1. As2Ga5InP4 (C222), neutral phosphorus-on-gallium antisite (site 2 of 3), 24 atoms/cell: DFT-r2SCAN mean outward relaxation of the nearest neighbours around the defect 0.022 Å, maximum atomic displacement in the host lattice 0.063 Å
2. La3S4 (I-43d), bromine substituting for sulfur, sublattice concentration 1/16: r2SCAN-L (remark: doubtful: the average over energy may be far from the value at the Fermi level itself, and can even change the other way) electronic density of states near the Fermi level (within about 0.4 eV) 0.716 states/eV per atom
3. CoSn2 (I4/mcm), Ni substituting for Sn, 25% Ni: PBEsol+DMFT largest paramagnetic-state d-shell local moment at long times 0.217 μ_B, max. instantaneous d moment 1.402 μ_B
4. In8AlGaAs10 (Cm): MACE-MPA-0+D3(BJ) (machine-learned potential) ΔHf -0.21 eV per atom
5. Se2Si (P-4m2), atomically thin sheet, 2-layer: LDA (VWN) hole effective mass (harmonic mean over directions) 0.504 mₑ
6. calcite-type BFeO3 (R-3c), neutral native oxygen interstitial, relative to the pure elements, supercell of 40 atoms: DFT-PBEsol E_form 2.75 eV
7. NiPt2 (I4_1/amd): DFT-r2SCAN magnetic moment per atom 0.54 Bohr magnetons per atom
8. spinel Cu2GeO4 (I4_1/amd): DFT (LDA) maximum local spin moment 0.456 μ_B; vs measured: ordered moment = 0.89 μB (for Cu, 2 K, neutron powder diffraction)
9. SrCuCo2F8 (Cmmm), (010) surface, 10.8 Å film: DFT-HSE06 valence band maximum below the vacuum level 6.90 eV
10. Al4IrRh (010) surface (C2/m), 5.4-Å-thick slab: DFT-PBEsol (remark: doubtful) electronic density of states near the Fermi level (within about 0.2 eV) 0.626 states/eV per atom
11. Zr8N2O3 (C2/m): MACE-MPA-0 (machine-learned potential) compression modulus 180 GPa
12. CoFe2Pd8 (C2/m): MACE-MPA-0 (machine-learned potential) ΔHf -0.07 eV per atom
13. Ba2O6UZn (Fm-3m), neutral zinc-on-barium antisite, 30 atoms/cell: SOGGA computed widest band gap in the vicinity of the Fermi level 1.594 eV, computed electronic gap between occupied and empty levels 1.594 eV
14. LaPt3Sn (P2), aluminum substituting for tin, sublattice concentration 1/6: PET-OMAD-S (machine-learned potential) energy of substitution -0.52 eV
15. NbO4Ru (R-3m), neutral niobium-on-ruthenium antisite, 24 atoms/cell: MS-B86bl electronic density of states near the Fermi level (within about 0.4 eV) 0.713 states/eV per atom
16. Cl4Cs2I2Nb (100) surface (I4/mmm), 3.9-Å-thick slab: PET-OMat-S (machine-learned potential) surface energy 0.07 J m⁻²
17. NiAg2Al4 (I4mm): DFT-r2SCAN computed bandgap energy 0.00 eV
18. LaO3Sc (001) surface (P2_1/m), 6.4-Å-thick slab: r2SCAN+rVV10 valence band maximum below the vacuum level 5.44 eV
19. AuZn4Zr (P6/mmm): DFT-HSE06 electronic density of states near the Fermi level (within about 0.4 eV) 0.337 states/eV per atom
20. HfNbCN (P3m1): PET-MAD-S 1.6 (machine-learned potential) ΔHf -1.26 eV per atom
21. Mg4Sc5Au (P4/mmm), neutral Au vacancy, 40-atom cell: SOGGA electronic density of states near the Fermi level (within about 0.4 eV) 1.098 states/eV per atom
22. Ti6CN (P-31c): DFT-r2SCAN electronic density of states near the Fermi level (within about 0.4 eV) 0.838 states/eV per atom
23. Rh2Sn2Sr (100) surface (P4/nmm), 6.8-Å-thick slab: r2SCAN+SOC electronic density of states near the Fermi level (within about 0.2 eV) 0.594 states/eV per atom
24. Al2Cu3Hf2Ni (P3m1), scandium substituting for hafnium (14-fold site), sublattice concentration 1/8: PET-MAD-S 1.6 (machine-learned potential) energy of substitution -0.08 eV
25. Pd (R-3m): rVV10 electronic density of states near the Fermi level (within about 0.2 eV) 2.286 states/eV per atom, Fermi-surface average of vF 2.299 10⁵ m/s
26. Cd6HgSe2Te8Zn3 (Pm): DFT-PBEsol volume 31.0 Å^3/atom
27. Al4PAs3 (P3m1), (11-20) surface, 9.9 Å film: DFT-PBEsol surface energy 0.76 J m⁻²
28. CsAlTe2 (I4/mcm), (101) surface, 13.9 Å film: DFT-HSE06 computed bandgap energy 3.03 eV
29. Y2Rh3Si (P63/mmc), neutral Rh-on-Y antisite, 36-atom cell: vdW-DF-C09 electronic density of states near the Fermi level (within about 0.4 eV) 0.583 states/eV per atom
30. Cl5Cs2FIr (100) surface (I4mm), 7.1-Å-thick slab: DFT-r2SCAN CBM depth below vacuum 5.74 eV
31. Ba2Ga3Si (P-6m2), aluminum substituting for silicon, sublattice concentration 1/4: r2SCAN+SOC electronic density of states near the Fermi level (within about 0.4 eV) 0.486 states/eV per atom
32. F6Li2Pb (P-31m): DFT-PBEsol ΔHf -2.42 eV per atom